DFT results

- monoclinic Fe$_7$Ni (C2/m), -2% isotropic strain within the (001) plane: LDA calculated band gap 0.00 eV
- monoclinic Nb$_4$TaVC$_2$N$_4$ (Cm): GGA-PBEsol density of states within about 0.4 eV of the Fermi level 0.470 states/eV per atom
- CdSeMoO$_6$, freestanding sheet: GGA-PBEsol electron affinity 5.07 eV
- hexagonal ZnSiN$_2$ (zinc silicon nitride) (P$\bar{6}$m2), at the lattice parameters of ZnGeN$_2$: LDA density of states within about 0.2 eV of the Fermi level 0.424 states/eV per atom
- cubic LuIn$_3$ (Pm$\bar{3}$m): LDA volume 22.3 Å³ per atom [experiment: volume 23.59 Å³/atom (diffraction)]
- orthorhombic InSnO$_3$Br (Pmmm), +1.6% isotropic strain within the (001) plane: MACE-MPA-0 (machine-learned potential) volume 17.0 Å³ per atom
- monoclinic CdMnSe$_2$ (Cm), +0.75% [001] uniaxial strain: GGA-PBEsol longest distance from Cd to its first shell of neighbours 2.641 Å, mean transverse strain -0.278 %
- CdHgSTe (P3m1), +1% biaxial strain in the (0001) plane: PET-OMat-S (machine-learned potential) lowest optical phonon at the zone centre (negative if imaginary) 19.44 cm⁻¹